First-principles data

We ran DFT (LDA) on monoclinic La2Cu2Al3Ga3 (C2, #5) and found that its V/N is 18.3 Å³/atom.
We ran DFT-PBEsol on tetragonal CsRbNa2S2 (P4mm, #99) and found that its V/N is 28.3 Å³/atom.
When orthorhombic Ca5Ir3S4O8 (Amm2, #38) is calculated with DFT (r2SCAN) (remark: doubtful), the V/N is 15.1 Å³/atom.
When tetragonal Ti6Ga2N (P4/mmm, #123) is calculated with DFT (r2SCAN), the V/N is 14.8 Å³/atom.
We ran MACE-MPA-0 (machine-learned potential) on orthorhombic Cd3ZnO4 (Cmmm, #65) and found that its V/N is 12.8 Å³/atom.
When monoclinic La8P4S3 (C2/m, #12) is calculated with HSEsol, the V/N is 27.4 Å³/atom.
We ran rVV10 on rhombohedral U2S3OCl4 (R3m, #160) and found that its V/N is 25.8 Å³/atom.
When monoclinic Y6P5As (C2/m, #12) is calculated with PET-OMAD-S (machine-learned potential), the V/N is 22.3 Å³/atom.
We ran DFT (r2SCAN) on Zr3O (P6322) and found that its V/N is 18.0 Å³/atom. As measured, Zr3O (R-3c) has a volume of 17.83 Å³/atom (diffraction).
We ran DFT-PBEsol on triclinic Y4HfZr2O12 (P-1, #2) and found that its V/N is 13.0 Å³/atom.
When hexagonal Ba2Zn2SiSn (P-6m2, #187) is calculated with DFT (r2SCAN), the V/N is 29.4 Å³/atom.
When tetragonal SrAg3Ga4 (P4/mmm, #123) is calculated with MACE-MPA-0 (machine-learned potential) (remark: doubtful: it relaxed to a cell whose proportions differ from the given one's by over 8%), the V/N is 21.9 Å³/atom.